HfZrSi2O8 (space group I-4m2) by DFT (PBEsol) -> mean atomic volume 10.8 Å3/atom
Ga$_{3}$Al$_{4}$P$_{7}$ (space group R3m, no. 160), R3m order with 29% unlike pairs by DFT (r2SCAN) -> mean atomic volume 20.4 Å3/atom
CuGe$_{2}$SnO$_{5}$ (space group P3m1, no. 156), +1% biaxial strain in the (0001) plane by rev-vdW-DF2 -> mean atomic volume 14.8 Å3/atom
BPS$_{4}$ (space group I222, no. 23), +2.4% biaxial strain in the (001) plane by r2SCAN+D3(BJ) -> mean atomic volume 22.0 Å3/atom; vs lab value: unstrained BPS4 (I222): volume 22.15 Å³/atom (diffraction)
Bi$_{2}$IrCoO$_{6}$ (space group P4mm, no. 99) by MACE-MPA-0 (machine-learned potential) (remark: doubtful: it relaxed to a cell whose proportions differ from the given one's by over 8%) -> mean atomic volume 14.1 Å3/atom
B$_{2}$NP (space group Cm, no. 8), +2.4% uniaxial strain along [001] by GFN1-xTB (tight binding) -> mean atomic volume 9.9 Å3/atom
NiSi2 (space group Fm-3m), +2% uniaxial strain along [111] by GFN1-xTB (tight binding) -> mean atomic volume 15.0 Å3/atom; vs lab value: unstrained NiSi2 (Fm-3m): volume 13.17 Å³/atom (diffraction)
TaHf$_{2}$C$_{3}$ (space group Immm, no. 71) by PET-MAD-S 1.6 (machine-learned potential) -> mean atomic volume 11.9 Å3/atom
Co10NiAg (space group P3m1) by DFT (PBE) -> mean atomic volume 11.5 Å3/atom
AgO$_{4}$I (space group I-42m, no. 121), +1% biaxial strain in the (001) plane by MACE-MPA-0+D3(BJ) (machine-learned potential) -> mean atomic volume 16.3 Å3/atom; vs lab value: unstrained AgO4I (I41/a): volume 14.51 Å³/atom (diffraction)
MoN (space group P63/mmc), -2.4% biaxial strain in the (0001) plane by PET-OMAD-S (machine-learned potential) -> mean atomic volume 9.5 Å3/atom; vs lab value: unstrained MoN (P63mc): volume 10.01 Å³/atom (diffraction)
ordered Hf$_{0.25}$Zr$_{0.25}$Ti$_{0.5}$O$_{2}$ (space group C222, no. 21), +1.5% biaxial strain in the (001) plane by PET-MAD-S 1.6 (machine-learned potential) -> mean atomic volume 12.9 Å3/atom